{"compound": "Au1 La1 Pd2", "space_group": "R-3m, no. 166", "method": "PET-OMAD-S (machine-learned potential)", "G_VRH [GPa]": 13.32, "Hill-averaged Young's modulus [GPa]": 37.63, "elastic tensor component C11 [GPa]": 135.8, "elastic tensor component C12 [GPa]": 74.09, "elastic tensor component C13 [GPa]": 39.81, "elastic tensor component C33 [GPa]": 91.90}
{"compound": "N3 Nb1 Ta1 Ti1", "space_group": "Amm2, no. 38", "method": "PET-OMAD-S (machine-learned potential)", "G_VRH [GPa]": 189.5, "Hill-averaged Young's modulus [GPa]": 465.6, "VRH Poisson's ratio": 0.229, "speed of sound (longitudinal, polycrystalline) [km/s]": 7.414, "aggregate shear-wave velocity V_S [km/s]": 4.397, "θ_D from elastic constants [K]": 666.9, "experimental value": "N3 Nb1 Ta1 Ti1 (alloy, Fm-3m): Debye temperature = 673 K (calorimetric, T^3 term of low-temperature heat capacity)"}
{"compound": "Pd1 Ti5", "space_group": "Cmmm, no. 65", "method": "EAM (force field)", "G_VRH [GPa]": 29.73, "Hill-averaged Young's modulus [GPa]": 82.69, "VRH Poisson's ratio": 0.391, "speed of sound (longitudinal, polycrystalline) [km/s]": 5.507, "aggregate shear-wave velocity V_S [km/s]": 2.333, "θ_D from elastic constants [K]": 302.4}
{"compound": "Ag2 Al2 S1 Se3", "space_group": "C2, no. 5", "method": "DFT-LDA", "G_VRH [GPa]": 19.94, "Hill-averaged Young's modulus [GPa]": 53.78, "VRH Poisson's ratio": 0.349, "speed of sound (longitudinal, polycrystalline) [km/s]": 4.158, "aggregate shear-wave velocity V_S [km/s]": 2.003}
{"compound": "C5 Nb2 Si3", "space_group": "R3m, no. 160", "method": "PET-OMAD-S (machine-learned potential)", "G_VRH [GPa]": 63.61, "Hill-averaged Young's modulus [GPa]": 172.5, "elastic tensor component C11 [GPa]": 346.3, "elastic tensor component C12 [GPa]": 99.68, "elastic tensor component C13 [GPa]": 124.0, "elastic tensor component C33 [GPa]": 419.6}
{"compound": "Al1 Hf1 Zr6", "space_group": "P-6m2, no. 187", "method": "MACE-MPA-0 (machine-learned potential)", "G_VRH [GPa]": 33.74, "Hill-averaged Young's modulus [GPa]": 91.04, "elastic tensor component C11 [GPa]": 137.2, "elastic tensor component C12 [GPa]": 86.96, "elastic tensor component C13 [GPa]": 71.66, "elastic tensor component C33 [GPa]": 170.8}
{"compound": "Mg1 Te1", "space_group": "F-43m, no. 216", "method": "r²SCAN", "G_VRH [GPa]": 13.77, "Hill-averaged Young's modulus [GPa]": 36.86, "elastic tensor component C11 [GPa]": 48.92, "elastic tensor component C12 [GPa]": 32.40, "elastic tensor component C44 [GPa]": 19.40, "highest phonon frequency at q = 0 for the cell used in the calculation [cm^-1]": 284.7}
{"compound": "TaNb6Au", "space_group": "Pm-3", "method": "GGA-PBEsol", "G_VRH [GPa]": 70.01, "Hill-averaged Young's modulus [GPa]": 187.6, "elastic tensor component C11 [GPa]": 309.0, "elastic tensor component C12 [GPa]": 138.2, "elastic tensor component C44 [GPa]": 61.28, "VRH Poisson's ratio": 0.340}
{"compound": "Mo1 Si4 V1", "space_group": "C2/m, no. 12", "method": "PET-OMAD-S (machine-learned potential)", "G_VRH [GPa]": 148.5, "Hill-averaged Young's modulus [GPa]": 352.7, "VRH Poisson's ratio": 0.187, "speed of sound (longitudinal, polycrystalline) [km/s]": 8.331, "aggregate shear-wave velocity V_S [km/s]": 5.167, "θ_D from elastic constants [K]": 723.2}
{"compound": "Ag1 H1 Te1", "space_group": "P2_1/m, no. 11", "method": "optB88-vdW", "G_VRH [GPa]": 12.84, "Hill-averaged Young's modulus [GPa]": 32.18, "VRH Poisson's ratio": 0.253, "speed of sound (longitudinal, polycrystalline) [km/s]": 2.504, "aggregate shear-wave velocity V_S [km/s]": 1.440, "θ_D from elastic constants [K]": 172.2}
{"compound": "Sc2CrN3", "space_group": "I4/mmm", "method": "SevenNet-l3i5 (machine-learned potential)", "remark": "not the ground state", "G_VRH [GPa]": 104.4, "Hill-averaged Young's modulus [GPa]": 255.7, "elastic tensor component C11 [GPa]": 296.5, "elastic tensor component C12 [GPa]": 91.17, "elastic tensor component C13 [GPa]": 74.91, "elastic tensor component C33 [GPa]": 316.3}
{"compound": "MnCo5Pt2", "space_group": "I4/mmm", "method": "SevenNet-l3i5 (machine-learned potential)", "G_VRH [GPa]": 94.36, "Hill-averaged Young's modulus [GPa]": 240.3, "highest phonon frequency at q = 0 for the cell used in the calculation [cm^-1]": 280.5, "enthalpy of mixing ΔH_mix from the Pm-3m end members Co3Pt and Mn3Pt [meV/atom]": 5.237, "VRH Poisson's ratio": 0.274, "speed of sound (longitudinal, polycrystalline) [km/s]": 4.941}
{"compound": "Hg1 Mg3 S3 Se1", "space_group": "Cm, no. 8", "method": "PET-MAD-S 1.6 (machine-learned potential)", "G_VRH [GPa]": 18.37, "Hill-averaged Young's modulus [GPa]": 49.53, "VRH Poisson's ratio": 0.348, "speed of sound (longitudinal, polycrystalline) [km/s]": 4.546, "aggregate shear-wave velocity V_S [km/s]": 2.195, "θ_D from elastic constants [K]": 253.2}
{"compound": "TaNbAsSb", "space_group": "Pc", "method": "PET-OMAD-S (machine-learned potential)", "G_VRH [GPa]": 69.84, "Hill-averaged Young's modulus [GPa]": 182.0, "VRH Poisson's ratio": 0.303, "speed of sound (longitudinal, polycrystalline) [km/s]": 4.905, "aggregate shear-wave velocity V_S [km/s]": 2.607, "θ_D from elastic constants [K]": 325.0}
{"compound": "Au1 Sc3", "space_group": "Pm-3n, no. 223", "method": "PET-OMat-S (machine-learned potential)", "G_VRH [GPa]": 12.76, "Hill-averaged Young's modulus [GPa]": 36.16, "elastic tensor component C11 [GPa]": 112.9, "elastic tensor component C12 [GPa]": 52.60, "elastic tensor component C44 [GPa]": 6.54, "VRH Poisson's ratio": 0.417}
{"compound": "Zr2O", "space_group": "P-3m1", "method": "PET-OMAD-S (machine-learned potential)", "G_VRH [GPa]": 80.33, "Hill-averaged Young's modulus [GPa]": 206.5, "elastic tensor component C11 [GPa]": 279.5, "elastic tensor component C12 [GPa]": 84.02, "elastic tensor component C13 [GPa]": 109.6, "elastic tensor component C33 [GPa]": 276.8}
{"compound": "Co1 Mg1 Sb1", "space_group": "F-43m, no. 216", "method": "MACE-MPA-0 (machine-learned potential)", "G_VRH [GPa]": 35.95, "Hill-averaged Young's modulus [GPa]": 92.92, "elastic tensor component C11 [GPa]": 125.0, "elastic tensor component C12 [GPa]": 49.36, "elastic tensor component C44 [GPa]": 34.77, "VRH Poisson's ratio": 0.292}
{"compound": "SnPb2SiO8", "space_group": "C2/m", "method": "PET-OMAD-S (machine-learned potential)", "G_VRH [GPa]": 78.22, "Hill-averaged Young's modulus [GPa]": 202.6, "VRH Poisson's ratio": 0.295, "speed of sound (longitudinal, polycrystalline) [km/s]": 5.797, "aggregate shear-wave velocity V_S [km/s]": 3.127, "θ_D from elastic constants [K]": 454.9}
{"compound": "KLiS", "space_group": "P4/nmm", "method": "PET-OMAD-S (machine-learned potential)", "G_VRH [GPa]": 18.11, "Hill-averaged Young's modulus [GPa]": 44.96, "elastic tensor component C11 [GPa]": 55.12, "elastic tensor component C12 [GPa]": 14.15, "elastic tensor component C13 [GPa]": 19.63, "elastic tensor component C33 [GPa]": 44.39}
{"compound": "Bi1 Cu1 Hf1 S4", "space_group": "Imma, no. 74", "method": "PET-OMAD-S (machine-learned potential)", "G_VRH [GPa]": 27.29, "Hill-averaged Young's modulus [GPa]": 72.74, "VRH Poisson's ratio": 0.333, "speed of sound (longitudinal, polycrystalline) [km/s]": 4.111, "aggregate shear-wave velocity V_S [km/s]": 2.058, "θ_D from elastic constants [K]": 247.9}
{"compound": "O6 Si1 Sn1 Zn2", "space_group": "R3, no. 146", "method": "rigid-ion Morse (force field)", "G_VRH [GPa]": 95.91, "Hill-averaged Young's modulus [GPa]": 250.9, "elastic tensor component C11 [GPa]": 372.4, "elastic tensor component C12 [GPa]": 146.9, "elastic tensor component C13 [GPa]": 135.4, "elastic tensor component C33 [GPa]": 378.9}
{"compound": "Fe7 Pt1", "space_group": "Im-3m, no. 229", "method": "SevenNet-0 (machine-learned potential)", "G_VRH [GPa]": 50.22, "Hill-averaged Young's modulus [GPa]": 136.5, "elastic tensor component C11 [GPa]": 182.5, "elastic tensor component C12 [GPa]": 151.0, "elastic tensor component C44 [GPa]": 103.4, "VRH Poisson's ratio": 0.359}
{"compound": "In2GeCl2Br2", "space_group": "Immm", "method": "rVV10", "G_VRH [GPa]": 8.12, "Hill-averaged Young's modulus [GPa]": 22.14, "VRH Poisson's ratio": 0.363, "speed of sound (longitudinal, polycrystalline) [km/s]": 3.004, "aggregate shear-wave velocity V_S [km/s]": 1.392}
{"compound": "Zn3Pb2SiP6", "space_group": "C2", "method": "PET-OMat-S (machine-learned potential)", "G_VRH [GPa]": 37.23, "Hill-averaged Young's modulus [GPa]": 93.64, "VRH Poisson's ratio": 0.258, "speed of sound (longitudinal, polycrystalline) [km/s]": 4.760, "aggregate shear-wave velocity V_S [km/s]": 2.720, "θ_D from elastic constants [K]": 317.9}